HSE06 hybrid DFT run on Zn4As7P in P1, #1 finished: energy at which optical absorption first reaches 10 per micrometre = 2.367 eV, reflectivity at 589 nm = 33.79 %, real refractive index (589 nm) = 3.776, extinction coefficient at 589 nm = 0.015, real refractive index (193 nm) = 1.913, extinction coefficient at 193 nm = 2.711
r2SCAN+SOC run on CsGaSe2 in C2/c, (100) surface, 10.5 Å film finished: calculated min. direct gap = 2.600 eV
DFT (PBEsol) run on Au5Zn2Ga2 in C2/m, #12 finished: a = 14.38 Å, b-axis length = 4.050 Å, cell parameter along the c axis = 5.499 Å, mass density = 13.61 g/cc, average nearest-neighbour interatomic distance = 2.601 Å, cell angle beta (conventional cell) = 107.1 degrees
r2SCAN+rVV10 run on Li4Al2GaBSe8 in C2 finished: calculated band-gap energy = 3.02 eV
optPBE-vdW run on trirutile LiNbWO6 (remark: doubtful: it includes the strain energy of another functional's geometry) finished: formation energy per atom = -2.61 eV/atom
r2SCAN+D4 run on ZnIn2S2Se2 in P1, #1, arsenic atom occupying a selenium lattice site (As(Se)) (site 2 of 2), substitution level 1/10 finished: net magnetic moment of the simulation cell (spin only) = 1 μB, largest local spin magnetic moment μ_spin = 0.434 μB
HSE06 hybrid DFT run on Au2Bi3 in P63/mmc, #194 finished: calculated band-gap energy = 0.00 eV
DFT-LDA run on Bi4Se7S in Cm, #8 (remark: doubtful: it includes the strain energy of another functional's geometry) finished: energy of mixing ΔE_mix (reference states: BiSe2 and BiS2, both in space group C2/m) = 3.921 meV per atom
r2SCAN meta-GGA run on Cr23C6 in Fm-3m, #225, calcium atom occupying a chromium lattice site (Ca(Cr)) (12-fold site), substitution level 1/23 finished: a = 10.59 Å, ⟨d⟩ from the doped site to its 12 NNs = 2.676 Å, atomic volume change ΔΩ/Ω0 = 3.003 %
PBEsol+D3 run on Ga4Al4Te3Se5 in P3m1, #156, phosphorus atom occupying a selenium lattice site (P(Se)) (site 2 of 5), substitution level 1/20 (remark: doubtful: it includes the strain energy of another functional's geometry) finished: substitution energy E_sub = 1.41 eV
r2SCAN+D3(BJ) run on Zr3Te2 in I4/mmm, #139, neutral vacancy on the zirconium sublattice (V(Zr)) (13-fold site), Zr-rich limit, 25-atom supercell finished: defect formation energy = 2.81 eV
DFT (PBEsol) run on Pd2Cu3 in C2/m, Ni substituting for Pd, 1 in 12 finished: substitution energy E_sub = 0.40 eV
TASK run on orthorhombic MgSiN2, rhodium atom occupying a magnesium lattice site (Rh(Mg)), substitution level 1/8 (remark: doubtful) finished: calculated largest Eg near the Fermi energy = 2.208 eV; vs measured: undoped MgSiN2 (Pna21): band gap 5.6 eV (X-ray emission and absorption)
OFR2 run on ScHfN2 in R-3m, #166, neutral vacancy on the scandium sublattice (V(Sc)), 28-atom simulation cell, with respect to the elemental phases (remark: doubtful: it includes the strain energy of another functional's geometry) finished: defect formation energy = 3.68 eV
DFT-LDA run on Al8PAs5Sb2 in Cm, #8, neutral vacancy on the aluminum sublattice (V(Al)) (site 5 of 8), simulation box of 32 atoms (remark: doubtful: the cells may be in different spin or electronic states, so their differences needn't come from the stated change) finished: net magnetic moment of the simulation cell (spin only) = 0.000 μB, largest local spin magnetic moment μ_spin = 0.000 μB
HSE06 hybrid DFT run on LaTiO3 in P-1, #2, neutral vacancy on the lanthanum sublattice (V(La)), 30-atom simulation cell, with respect to the elemental phases (remark: doubtful: it includes the strain energy of another functional's geometry) finished: defect formation energy = 4.31 eV
DFT (PBEsol) run on (10-11)-oriented Mg4Au2Sn surface in R-3m, #166, 11.9 Å thick film finished: electron work function = 3.68 eV
PET-OMat-S (machine-learned potential) run on Zr2WCr2Mo in C2/m, #12 finished: B0 = 177 GPa
r2SCAN meta-GGA run on BeLa3CrS7 in P63, #173 (remark: not the ground state) finished: largest local spin magnetic moment μ_spin = 2.867 μB
HSE06 hybrid DFT run on Rb6TeSF2 in Fm-3m, #225 (remark: doubtful: the cell and its end members may not have kept one structure) finished: energy of mixing ΔE_mix (reference states: Rb3TeF and Rb3SF, both in space group Pm-3m) = 7.358 meV per atom
r2SCAN meta-GGA run on WMoGe4 in Cmmm, #65, neutral vacancy on the germanium sublattice (V(Ge)) (next to 5 Ge, 3 Mo and 2 W), 36-atom simulation cell, with respect to the elemental phases finished: defect formation energy = 1.50 eV
r2SCAN meta-GGA run on Mn3Al9Si in P63/mmc, Pb substituting for Al (13-fold site), 1 in 18 (remark: doubtful) finished: net magnetic moment of the simulation cell (spin only) = 10.94 μB
HSE06 hybrid DFT run on (10-11)-oriented Ru2IrO6 surface in P-3m1, #164, 11.2 Å thick film (remark: doubtful) finished: electron affinity χ = 6.30 eV
DFT-LDA run on (11-20)-oriented Ni2AgAl3 surface in P3m1, #156, 6.9 Å thick film (remark: doubtful) finished: density of states N(E) averaged over approximately EF ± 0.2 eV = 0.525 states/eV per atom
r2SCAN meta-GGA run on Hf2TaCo4Ge2Si2 in Imm2 finished: formation energy per atom = -0.60 eV/atom
HSE06 hybrid DFT run on Ti4CuBi2 in C2/c, #15 finished: density of states N(E) averaged over approximately EF ± 0.4 eV = 0.819 states/eV per atom
HSE06 hybrid DFT run on Rb2LiAlH6 in Fm-3m, #225 finished: formation energy per atom = -0.27 eV/atom
HSE06 hybrid DFT run on SnBr2 in P-3m1, #164, two-dimensional structure, 2-layer finished: calculated min. direct gap = 3.084 eV; vs measured: bulk SnBr2 (Pnma): band gap 3.5 eV (single crystal, 300 K, optical absorption)
DFT (PBEsol) run on HfTa2C2 in Immm, #71 finished: density of states N(E) averaged over approximately EF ± 0.4 eV = 0.315 states/eV per atom
HSE06 hybrid DFT run on Hf3Mn2Pd in P4/mmm, #123 (remark: doubtful: it includes the strain energy of another functional's geometry) finished: formation energy per atom = 0.03 eV/atom
DFT (PBEsol) run on (010)-oriented YSc2CuAl3Ge2 surface in Amm2, #38, 11.8 Å thick film finished: electron work function = 3.50 eV
r2SCAN+rVV10 run on LaNi2Al5 in Immm finished: density of states N(E) averaged over approximately EF ± 0.4 eV = 0.323 states/eV per atom